1. MnFePtNi (Cmmm): LDA a 7.158 angstrom, cell length b 10.06 angstrom, lattice parameter c 2.568 angstrom, mass per unit volume 13.09 g/cc, average nearest-neighbor distance ⟨d_NN⟩ 2.356 angstrom, distance from manganese to the closest atom in its first coordination shell 2.103 angstrom
2. orthorhombic ordered In0.75Al0.25As (Pmm2): GGA-PBE a 4.281 angstrom, cell length b 8.568 angstrom, lattice parameter c 6.061 angstrom, mass per unit volume 5.013 g/cc, average nearest-neighbor distance ⟨d_NN⟩ 2.577 angstrom
3. tetragonal BaEuZr2O6 (P4/mmm): PBE+U a 4.201 angstrom, lattice parameter c 8.400 angstrom
4. Cs2HgO2 (I4/mmm), +2% biaxial strain in the (001) plane: GGA-PBE a 4.633 angstrom, lattice parameter c 14.44 angstrom, mass per unit volume 5.339 g/cc, average nearest-neighbor distance ⟨d_NN⟩ 2.346 angstrom, distance from oxygen to the closest atom in its first coordination shell 2.001 angstrom, largest O–ligand distance in the first coordination shell 2.001 angstrom; vs measured: unstrained Cs2HgO2 (I4/mmm): a = 4.35, c = 14.51 Å (diffraction)
5. orthorhombic VNbO4 (Cmmm): GGA-PBEsol a 6.568 angstrom, cell length b 6.661 angstrom, lattice parameter c 2.954 angstrom, mass per unit volume 5.341 g/cc, average nearest-neighbor distance ⟨d_NN⟩ 1.972 angstrom
6. orthorhombic GeSi2O6 (C222): GGA-PBEsol a 5.172 angstrom, cell length b 9.084 angstrom, lattice parameter c 5.695 angstrom, mass per unit volume 2.790 g/cc, average nearest-neighbor distance ⟨d_NN⟩ 1.640 angstrom
7. tetragonal Al2NP (P-4m2), +1.6% biaxial strain in the (110) plane: GGA-PBE a 3.505 angstrom, lattice parameter c 4.994 angstrom, mass per unit volume 2.679 g/cc, average nearest-neighbor distance ⟨d_NN⟩ 2.087 angstrom, distance from nitrogen to the closest atom in its first coordination shell 2.011 angstrom, largest N–ligand distance in the first coordination shell 2.011 angstrom
8. hexagonal silicon carbide (P-6m2), -1% uniaxial strain along [1-100]: r²SCAN+rVV10 a 3.058 angstrom, lattice parameter c 6.830 angstrom, mass per unit volume 2.391 g/cc, average nearest-neighbor distance ⟨d_NN⟩ 1.768 angstrom, distance from carbon to the closest atom in its first coordination shell 1.768 angstrom, largest C–ligand distance in the first coordination shell 1.774 angstrom; vs measured: unstrained SiC (phase not stated): density 3.2 g/cm³ (fibre)
9. orthorhombic dicalcium ruthenate (Cmce): GGA-PBEsol a 12.45 angstrom, cell length b 5.235 angstrom, lattice parameter c 5.238 angstrom, mass per unit volume 4.771 g/cc, average nearest-neighbor distance ⟨d_NN⟩ 2.053 angstrom, distance from oxygen to the closest atom in its first coordination shell 1.915 angstrom
10. tetragonal RbCs4Cl3Br2 (P4/mmm): GGA-PBE a 4.235 angstrom, lattice parameter c 21.26 angstrom, mass per unit volume 3.846 g/cc, average nearest-neighbor distance ⟨d_NN⟩ 3.650 angstrom
11. monoclinic Hf3Zr2C2N3 (Cm), -1.5% biaxial strain in the (100) plane: GGA-PBE a 10.85 angstrom, cell length b 3.209 angstrom, lattice parameter c 7.871 angstrom, mass per unit volume 10.88 g/cc, average nearest-neighbor distance ⟨d_NN⟩ 2.263 angstrom, distance from zirconium to the closest atom in its first coordination shell 2.265 angstrom
12. Mg2Cu (P6222), -2% uniaxial strain along [1-100]: r²SCAN a 5.151 angstrom, lattice parameter c 13.55 angstrom, mass per unit volume 3.540 g/cc, average nearest-neighbor distance ⟨d_NN⟩ 2.660 angstrom, distance from copper to the closest atom in its first coordination shell 2.576 angstrom, largest Cu–ligand distance in the first coordination shell 2.731 angstrom
13. hexagonal Sc2GaAlO6 (P-6m2), -1.2% biaxial strain in the (11-20) plane: GGA-PBEsol a 3.237 angstrom, lattice parameter c 11.48 angstrom, mass per unit volume 4.452 g/cc, average nearest-neighbor distance ⟨d_NN⟩ 1.924 angstrom, distance from oxygen to the closest atom in its first coordination shell 1.838 angstrom, largest O–ligand distance in the first coordination shell 2.129 angstrom
14. ordered W0.5Mo0.5S2, freestanding sheet: GGA-PBE a 3.187 angstrom, cell length b 5.521 angstrom, average nearest-neighbor distance ⟨d_NN⟩ 2.414 angstrom, thickness between the outermost atoms 3.134 angstrom
15. Tl4Ga4S3Se5 (P3m1), +1% biaxial strain in the (0001) plane: PBE+D3(BJ) a 3.917 angstrom, lattice parameter c 32.02 angstrom, mass per unit volume 6.196 g/cc, average nearest-neighbor distance ⟨d_NN⟩ 2.566 angstrom, distance from selenium to the closest atom in its first coordination shell 2.523 angstrom, largest Se–ligand distance in the first coordination shell 2.687 angstrom
16. cubic perovskite cesium lead iodide, at 1 GPa: GGA-PBE a 6.276 angstrom, mass per unit volume 4.842 g/cc, average nearest-neighbor distance ⟨d_NN⟩ 3.398 angstrom, distance from iodine to the closest atom in its first coordination shell 3.138 angstrom, largest I–ligand distance in the first coordination shell 3.138 angstrom, volumetric change -5.625 %; vs measured: CsPbI3 (cubic perovskite, Pm-3m) at ambient pressure: a = 6.289 Å